First-principles data

At the rVV10 level, ZrMo2Se8 [P-3m1] shows an average volume per atom of 29.2 Å³ per atom.

At the PET-OMat-S (machine-learned potential) level, Ga4Y3N7 [R3m] shows an average volume per atom of 11.9 Å³ per atom.

According to DFT-PBEsol, In3P2As [Immm] has an average volume per atom of 21.1 Å³ per atom.

At the PET-OMat-S (machine-learned potential) level, MgTaPdAu [P4mm] shows an average volume per atom of 16.9 Å³ per atom.

At the rVV10 level, CClAs [I4mm] shows an average volume per atom of 31.6 Å³ per atom.

At the DFT-PBEsol level, Be2Zn3S5 [R3m] shows an average volume per atom of 17.2 Å³ per atom.

According to DFT-r2SCAN, Ge6Si5C3 [Cm] has an average volume per atom of 16.6 Å³ per atom.

At the vdW-DF-cx level, antiperovskite Sc3InN [Pm-3m] ([001] axis strained uniaxially by +1%) shows an average volume per atom of 17.6 Å³ per atom. As measured, unstrained Sc3InN (Pm-3m) has a volume of 17.60 Å³/atom (diffraction).

At the MACE-MPA-0 (machine-learned potential) level, SrAg2GeS2Se2 [P1] (-1% isotropic strain within the (010) plane) shows an average volume per atom of 24.3 Å³ per atom.

At the DFT-PBEsol level, Pb2AlTaO6 [P4/mmm] shows an average volume per atom of 12.2 Å³ per atom.

According to PET-OMat-S (machine-learned potential), tetragonal SrCuO2 has an average volume per atom of 13.6 Å³ per atom.

At the HSE12 level, BaMn2Si2 [I4/mmm] (remark: doubtful: it relaxed to a cell whose proportions differ from the given one's by over 8%) shows an average volume per atom of 21.9 Å³ per atom.

At the r²SCAN+D3(BJ) level, C2H2N2O [Pnma] (at 1 GPa) (remark: doubtful: it relaxed to a cell whose proportions differ from the given one's by over 8%) shows an average volume per atom of 10.1 Å³ per atom.

At the DFT-r2SCAN level, NpFe2Si2 [I4/mmm] (remark: doubtful: it relaxed to a cell whose proportions differ from the given one's by over 8%) shows an average volume per atom of 15.8 Å³ per atom.

According to DFT (LDA), C6H4F4Br2P2 [P-1] has an average volume per atom of 14.0 Å³ per atom.

According to DFT-PBEsol, SrPbOSe2 [Pnma] has an average volume per atom of 23.6 Å³ per atom.

According to DFT-r2SCAN, NbVPt14 [P-1] has an average volume per atom of 15.2 Å³ per atom.

At the DFT-r2SCAN level, YNiAl3 [Pnma] shows an average volume per atom of 17.3 Å³ per atom.

According to DFT-PBEsol, Re4Fe2PtCo3 [P4mm] (remark: doubtful) has an average volume per atom of 12.6 Å³ per atom.

According to DFT-r2SCAN, CoPtSi [P4/nmm] has an average volume per atom of 12.6 Å³ per atom.

According to DFT-PBEsol, Cs3RbK2Sb2 [P3m1] has an average volume per atom of 47.9 Å³ per atom.

According to r²SCAN+D3(BJ), C14H10Br2 [P2_1/c] (at 1 gigapascals) has an average volume per atom of 10.4 Å³ per atom. Experimentally, C14H10Br2 (P21/c) at ambient pressure has a volume of 11.83 Å³/atom (293 K, diffraction).

At the DFT-PBEsol level, Sc7Ni2Te2 [Imm2] ([100] axis strained uniaxially by -1.5%) shows an average volume per atom of 20.7 Å³ per atom.

At the DFT-r2SCAN level, Cu3AgZn2Si2Se8 [C2] shows an average volume per atom of 21.9 Å³ per atom.